Simulation summary

Task: estimate the MACE-MPA-0+D3(BJ) (machine-learned potential) result for Mo2S6W in Cm.
Answer: ΔHf -0.98 eV per atom

Task: estimate the HSE06@PBE result for Bi2Sb2Se3Te3(010) in Cm (4.2 Å film).
Answer: ionisation energy 5.62 eV

Task: estimate the AM05 result for the neutral Si vacancy (site 5 of 5) in C6Si5Sn in P3m1 (36-atom cell, from the pure elements) (remark: doubtful: it includes the strain energy of another functional's geometry).
Answer: formation energy 7.67 eV

Task: estimate the HSE06 result for the neutral Al vacancy in ordered In0.5Al0.5N in P3m1 (36-atom cell).
Answer: calculated width of the largest electronic gap close to EF 0.521 eV, calculated E_gap (HOMO-LUMO) 0.355 eV, M_tot per cell 2.999 μB and largest on-site spin moment 0.500 μB
When In0.5Al0.5N (alloy, wurtzite, P63mc) is measured, the optical gap is 2.56 eV (film, sputtered on sapphire, degenerate n-type 10^20-10^21 cm-3, Burstein-Moss shifted).

Task: estimate the PBE result for the (11-20) surface of Li2NbBiO6 in R-3 (5.3 Å film).
Answer: CBM depth below vacuum 5.67 eV

Task: estimate the PBEsol result for an Y substitutional on Zr (site 2 of 2) in zirconia in C2/m (25% Y).
Answer: M_tot per cell 1 μB and largest on-site spin moment 0.162 μB

Q: What does rSCAN give for Fe2CoNi3O8 in R-3m?
A: The total magnetic moment per atom is 1.07 μB/atom.

Task: estimate the PBEsol result for the (001) surface of perovskite MgGeO3 in Pnma (5.0 Å film).
Answer: calculated bandgap energy 2.30 eV
In experiments on bulk MgGeO3 (Pbca), the optical gap is 5.68 eV (polycrystal, 295 K, diffuse reflectance).

Task: estimate the WC result for N2VW(10-10) in P-3m1 (4.9 Å film) (remark: doubtful: it includes the strain energy of another functional's geometry).
Answer: surface energy γ 2.47 J/m2

Q: What does GW (G0W0@PBEsol) give for Al2GaO6Y in R3?
A: The calculated bandgap energy is 6.45 eV.

Q: What does PBE give for CdMgO8Zn6 in Cm?
A: The hole effective mass (harmonic mean over directions) is 0.496 m_e and the enthalpy of mixing ΔH_mix from the Cm end members CdZn3O4 and MgZn3O4 is 4.031 meV/atom.

Q: What does LDA give for O3SbTi(11-20) in R3m (5.6 Å film) (remark: doubtful)?
A: The workfunction is 3.46 eV.

Task: estimate the r2SCAN result for As2In4NP in P1 (remark: doubtful: the average over energy may be far from the value at the Fermi level itself, and can even change the other way).
Answer: DOS near EF (about ±0.4 eV) 0.066 states/eV per atom

Q: What does PBEsol give for a Mn substitutional on Li (site 1 of 2) in Li4Nb3Ti in R-3m (under -1% of biaxial strain in the (111) plane, 1 in 16)?
A: The DOS near EF (about ±0.4 eV) is 0.630 states/eV per atom.

Task: estimate the PBE result for CSnZr2 MAX phase.
Answer: DOS near EF (about ±0.4 eV) 0.390 states/eV per atom

Task: estimate the LDA result for the neutral As vacancy in ordered GaAs0.25Sb0.75 in R3m (32-atom cell, from the pure elements) (remark: doubtful: it includes the strain energy of another functional's geometry).
Answer: formation energy 2.73 eV

Task: estimate the LDA result for titanium dioxide in P42/nmc.
Answer: mean atomic volume 9.3 A^3/atom
In the lab, TiO2 (P42/mnm) shows a volume of 10.41 Å³/atom (diffraction).

Q: What does LDA give for CoCuSn2(11-20) in P-3m1 (8.0 Å film)?
A: The DOS near EF (about ±0.2 eV) is 0.779 states/eV per atom.

Q: What does PBE give for tetragonal lead tungstate (remark: doubtful: it includes the strain energy of another functional's geometry)?
A: The ΔHf is -1.92 eV per atom.
Experimentally, PbWO4 (I41/a) has a formation enthalpy of -1121 kJ/mol (tetragonal).

Q: What does r²SCAN+rVV10 give for Mg4Ni3(110) in C2/m (11.4 Å film)?
A: The DOS near EF (about ±0.2 eV) is 0.625 states/eV per atom.

Task: estimate the PBEsol result for CSi5(100) in I-4m2 (3.6 Å film, hydrogen-capped).
Answer: calculated bandgap energy 0.82 eV

Task: estimate the PBEsol result for CoNiSi4(11-20) in R-3m (7.5 Å film).
Answer: surface energy γ 1.77 J/m2

Q: What does vdW-DF give for a 2D sheet of orthorhombic germanium monosulfide (4 layers)?
A: The CBM depth below vacuum is 3.58 eV.
As measured, GeS (Pnma) has an electron affinity of 4.11 eV (photoemission ionisation energy minus band gap).

Task: estimate the r2SCAN result for Ga2NP(11-20) in P3m1 (5.3 Å film).
Answer: CBM depth below vacuum 4.24 eV